{"formula": "sulvanite Cu₃VS₄", "case": "based on the r2SCAN crystal structure", "xc": "DD-RSH-CAM with spin-orbit coupling", "calculated smallest direct gap [eV]": 2.86}
{"formula": "PbCl2-type barium iodide", "xc": "AM05", "calculated smallest direct gap [eV]": 3.44}
{"formula": "orthorhombic Ag₂WO₄ (silver tungstate)", "sg": "Pnn2", "case": "based on the r2SCAN crystal structure", "xc": "HLE17", "calculated smallest direct gap [eV]": 2.37, "measured": "optical gap = 3.22 eV (at an unstated temperature, on a commercial sample)"}
{"formula": "wolframite nickel tungstate", "xc": "PBE", "calculated smallest direct gap [eV]": 1.23, "measured": "NiWO4 (P2/c): smallest direct gap = 3.0 eV (nanostructure, UV-Vis-NIR absorbance)"}
{"formula": "eulytite (bismuth orthosilicate)", "xc": "PBE+D3", "calculated smallest direct gap [eV]": 4.06, "measured": "optical gap = 4.35 eV (single crystal, transmission cut-off wavelength)"}
{"formula": "zinc-blende GaAs", "sg": "F-43m", "case": "on the r2SCAN structure", "xc": "an optimally tuned hybrid with spin-orbit coupling", "calculated smallest direct gap [eV]": 1.25, "measured": "band gap = 1.43 eV (zincblende)"}
{"formula": "orthorhombic Cs₂Hg₃S₄", "sg": "Ibam", "xc": "HSE06+D3", "calculated smallest direct gap [eV]": 2.91, "measured": "band gap = 2.8 eV"}
{"formula": "orthorhombic BaEu₂ZnO₅", "sg": "Pnma", "xc": "r²SCAN0", "calculated smallest direct gap [eV]": 4.48}
{"formula": "TlBiTe2", "sg": "R-3m", "case": "on the r2SCAN+rVV10 structure", "xc": "G0W0 from PBE", "calculated smallest direct gap [eV]": 0.69}
{"formula": "monoclinic Li₂In₂SiSe₆", "sg": "Cc", "xc": "PBE", "calculated smallest direct gap [eV]": 1.49, "measured": "band gap = 2.54 eV (powder)"}
{"formula": "cubic boron arsenide", "sg": "F-43m", "case": "based on the r2SCAN crystal structure", "xc": "G0W0 from HSE06", "calculated smallest direct gap [eV]": 4.49, "measured": "smallest direct gap = 4.12 eV (zinc blende, 300 K, spectroscopic ellipsometry)"}
{"formula": "rock-salt potassium chloride", "xc": "PBE0", "calculated smallest direct gap [eV]": 7.16, "measured": "band gap = 8.4 eV (direct)"}